Simulation summary

When B2 Co1 O6 Sn1 (R-3) is calculated with r2SCAN+U, the MFP above which phonons contribute half of κ_L at 300 K from the Boltzmann transport equation with r²SCAN+U is 56.3 nm and the r2SCAN+U BTE 4ph share of heat-carrying phonon scattering at T = 300 K is 3.9 %. When the (112) Ir2 Si2 U1 surface (I4/mmm) is calculated with r2SCAN, the workfunction is 4.11 eV. When MgCo2Mn2O8 (Imm2) is calculated with r2SCAN (remark: the magnetic order is undecided), the largest atomic magnetic moment is 2.52 Bohr magnetons, the saturation magnetization is 0.53 T and the energy by which FM order is favored over the best competing order is -2 meV per magnetic atom. When SrAl4O7 (C2/c) is measured, the volume is 13.03 Å³/atom (diffraction). When SrAl4O7 (C2/c) is calculated with r2SCAN+rVV10, the volume is 13.0 Å³ per atom. When Ga1 Li1 S2 (Pna2_1) is calculated with strained cells' levels (r2SCAN, without spin-orbit coupling), the hole deformation potential is 2.0 eV. When Ca2ScNbO6 (P21/c) (temperature: 300) is calculated with r2SCAN, the phonon thermal conductivity κ_ph in the direction where it is highest, from the Boltzmann equation with r2SCAN at 300 K is 5.18 W/(m·K), the average lattice thermal conductivity κ_L at 300 K without isotope scattering (Boltzmann transport equation, r2SCAN) is 4.88 W/(m·K), the relative weight of four-phonon processes in the scattering of heat-conducting phonons at 300 K (r2SCAN Boltzmann transport) is 11.0 %, the phonon mean free path at 50% cumulative lattice thermal conductivity at 300 K (BTE, r2SCAN) is 26.0 nm, the κ_L along a at 300 K (BTE, r2SCAN) is 4.80 W/(m·K) and the κ_lat,b (300 K, BTE, r2SCAN) is 4.64 W/(m·K). When BaPbCl2F2 (P4mm) is calculated with DD-r2SCANH with spin-orbit coupling, the offset of the lowest direct gap above the band gap computed with DD-r²SCANH is 0.27 eV. When WTe3O12 (P-1) (temperature: 300, grain: 20) is calculated with Boltzmann equation in PET-MAD, on a structure that the potential relaxed and DFT didn't, the fractional contribution of the wave-like channel to κ_ph at T = 300 K from the BTE using a machine-learning potential (MLP) is 1.31 %, the MLIP-BTE ratio of four-phonon to total scattering for heat-conducting modes at T = 300 K is 2.8 %, the phonon mean free path at 50% cumulative lattice thermal conductivity at 300 K (BTE, machine-learning potential) is 60.0 nm, the lattice thermal conductivity κ_a at 300 K (Boltzmann transport, ML potential) is 29.48 W/(m·K), the b-axis lattice thermal conductivity at 300 K (machine-learned interatomic potential, phonon BTE) is 34.56 W/(m·K) and the lattice thermal conductivity κ_L in the c direction at 300 K from the phonon BTE with a machine learning interatomic potential is 29.87 W/(m·K). We ran r2SCAN on P1 Pb2 Pd3 (Cmc2_1) and found that its formation energy from the elements is -0.38 eV atom⁻¹. We ran r2SCAN+rVV10 on the (001) surface of Ag2HgGeTeSe3 (P1) (remark: may be polar) and found that its surface formation energy is 0.41 J/m^2. We ran strained cells' levels (r2SCAN, without spin-orbit coupling) on Ba2 I1 In1 O3 (P4/nmm) and found that its hole deformation potential is 2.5 eV. When Co1 In1 La4 (F-43m) is calculated with r2SCAN, intrinsic part, bands filled at 300 K (remark: without its moments), the r2SCAN SHC is 29 ħ/e S/cm and the SHC for spin along the spin-current direction (r2SCAN) is 0 ħ/e S/cm. When HfGe2 (Cmcm) is calculated with HSE06, intrinsic part, bands filled at 300 K, the spin-Hall conductivity (SHC) at the HSE06 level is -659 ħ/e S/cm and the HSE06 spin Hall conductivity with spin polarization parallel to the spin current is 150 ħ/e S/cm. We ran r2SCAN on Sc3Ti2N4 (P-3m1) and found that its width of the transparency window above the lowest plasmon is 0.00 eV, its hyperbolic window width ΔE is 0.00 eV, its metric chroma (C*) is 22, its color coordinate L* is 77, its a* (CIE 1976 L*a*b*) is 3 and its b* (yellowness/blueness) is 22. When O7 Se1 Te2 (Pmn2_1) is calculated with HSE06+D3, the average lattice thermal conductivity without isotope scattering at 300 K from the Boltzmann transport equation using HSE06 is 1.71 W/(m·K) and the HSE06 isotope effect P = κ_pure/κ_nat − 1 on the lattice thermal conductivity at 300 K is 0.58 %. We ran r2SCAN on S2 Se2 Y3 (C2/m) and found that its formation energy from the elements is -2.29 eV atom⁻¹. When Na2 O3 Pb1 (C2/c) (temperature: 300) is calculated with r2SCAN, the phonon thermal conductivity κ_ph in the direction where it is highest, from the Boltzmann equation with r2SCAN at 300 K is 4.16 W/(m·K), the average lattice thermal conductivity κ_L at 300 K without isotope scattering (Boltzmann transport equation, r2SCAN) is 3.40 W/(m·K), the relative weight of four-phonon processes in the scattering of heat-conducting phonons at 300 K (r2SCAN Boltzmann transport) is 16.7 %, the phonon mean free path at 50% cumulative lattice thermal conductivity at 300 K (BTE, r2SCAN) is 33.7 nm, the κ_L along a at 300 K (BTE, r2SCAN) is 2.79 W/(m·K) and the κ_lat,b (300 K, BTE, r2SCAN) is 3.23 W/(m·K). When Bi1 Cs5 O1 (Immm) is calculated with r2SCAN+rVV10, the crystal density is 4.91 g/cm^3, the energy relative to the most stable decomposition products is 7 meV atom⁻¹ and the cohesive energy per atom is 2.13 eV atom⁻¹. We ran r2SCAN on Ga1 P1 S1 Zn1 (Pmn2_1) and found that its magnetic moment per atom is 0.00 μB/atom. When As2 Ba1 Ca2 O8 (R-3) (gap: HSE06, wavelength: 589, thickness: 500) is calculated with an independent-particle absorption spectrum (r2SCAN, shifted to HSE06's gap), the computed absorption onset relative to the band gap is 0.15 eV, the index of refraction at 589 nm is 1.80 and the optical anisotropy Δn (589 nm) is 0.004. When the (1-21) surface of Fe13Ge2 (P-1) is calculated with r2SCAN, the workfunction is 4.69 eV. We ran r2SCAN on NiAs-type CuSn and found that its intrinsic resistivity at 300 K is 5.9 μΩ·cm. When Ca7 Ge3 P2 (Cmmm) is calculated with Meep, on r2SCAN, the wire-grid polarisation extinction ratio for 193 nm light is 7.8 dB and the wire-grid polarizer transmittance at 193 nm is 21 %. We ran r2SCAN on B2 Co1 Nb1 (Pnma) and found that its modulus of rigidity (G) is 184 GPa and its Young's modulus (Y) is 452 GPa.